Task: estimate the HSE06 result for NaLi2NbO4 [Pmn21].
Answer: formation energy -2.42 eV per atom

Task: estimate the PBE result for ReFeB [Pnma].
Answer: formation energy -0.26 eV per atom

Task: estimate the PBE result for LiTbAs [P4/nmm].
Answer: formation energy -1.02 eV per atom

Task: estimate the r²SCAN+rVV10 result for Na5InS4 [P2_1/m].
Answer: formation energy -1.23 eV per atom

Task: estimate the r²SCAN+rVV10 result for Tl2F3 [P2_1/c].
Answer: formation energy -1.98 eV per atom

In the lab, PON (alloy, I-42d) shows a formation enthalpy of -371.7 kJ/mol, or -1.284 eV/atom (298 K, high-temperature solution calorimetry in sodium molybdate melt).
Task: estimate the r²SCAN result for PON [Pmn21].
Answer: formation energy -1.04 eV per atom

Q: What does r²SCAN+rVV10 give for FeGa4N5 [C2]?
A: The formation energy is -0.57 eV per atom.

Task: estimate the r²SCAN result for Na2SiH6 [P-3m1].
Answer: formation energy -0.14 eV per atom

Q: What does r²SCAN+rVV10 give for RbBi2BrF6 [C2/m]?
A: The formation energy is -2.52 eV per atom.

Task: estimate the r²SCAN result for MgZrF6 [Fm-3m].
Answer: formation energy -3.99 eV per atom

Task: estimate the r²SCAN result for GdRu3C [Pm-3m].
Answer: formation energy -0.17 eV per atom

Task: estimate the r²SCAN result for Gd6CoCuIn [Immm].
Answer: formation energy -0.22 eV per atom

Q: What does r²SCAN+U give for Bi2NiFeO6 [Pc]?
A: The formation energy is -1.32 eV per atom.

Q: What does HSEsol give for KZnP [P2_13]?
A: The formation energy is -0.41 eV per atom.

Task: estimate the r²SCAN result for PdTlPb2 [Cmce].
Answer: formation energy -0.15 eV per atom

Task: estimate the r²SCAN result for CdMn2Te4 [Fd-3m].
Answer: formation energy -0.46 eV per atom

Q: What does r²SCAN give for La6Pt3Cd2As7 [R3m]?
A: The formation energy is -1.37 eV per atom.

Q: What does PBE+U give for Li2Fe3O5 [P1]?
A: The formation energy is -1.79 eV per atom.

Q: What does PBE give for Cs3Cr2I3Br6 [R3m]?
A: The formation energy is -1.16 eV per atom.

Task: estimate the r²SCAN result for HgPd3S4 [Pm-3n].
Answer: formation energy -0.27 eV per atom

Task: estimate the r²SCAN result for LaNiSiH [P4/nmm].
Answer: formation energy -0.78 eV per atom

Q: What does r²SCAN+rVV10 give for HgTlSi7As [R3m]?
A: The formation energy is 0.06 eV per atom.

Q: What does r²SCAN give for CuAsO4 [P4_2/m]?
A: The formation energy is -0.91 eV per atom.

Task: estimate the r²SCAN+rVV10 result for CsGeBr3 [Ama2].
Answer: formation energy -1.21 eV per atom

Task: estimate the r²SCAN result for SrAgO2 [C2/m].
Answer: formation energy -1.55 eV per atom

Q: What does r²SCAN+rVV10 give for KAcSn2O6 [I-42m]?
A: The formation energy is -2.44 eV per atom.

Q: What does r²SCAN+U give for FeTa2VO8 [Imm2]?
A: The formation energy is -2.77 eV per atom.

Experiment gives Sr(NO2)2 (phase not stated) a formation enthalpy of -762.3 kJ/mol, or -1.129 eV/atom (298 K).
Q: What does HSE06 give for Sr(NO2)2 [Cm]?
A: The formation energy is -1.01 eV per atom.

Task: estimate the r²SCAN result for La3Al [P6_3/mmc].
Answer: formation energy -0.22 eV per atom

Task: estimate the r²SCAN result for Na7Fe2S6 [C2/m].
Answer: formation energy -1.13 eV per atom

Q: What does r²SCAN+rVV10 give for PtClF [P21]?
A: The formation energy is -0.86 eV per atom.

In the lab, TiCl3 (phase not stated) shows a formation enthalpy of -172.3 kcal/mol (298 K, reduction equilibria).
Task: estimate the r²SCAN+U+rVV10 result for TiCl3 [Cc].
Answer: formation energy -1.85 eV per atom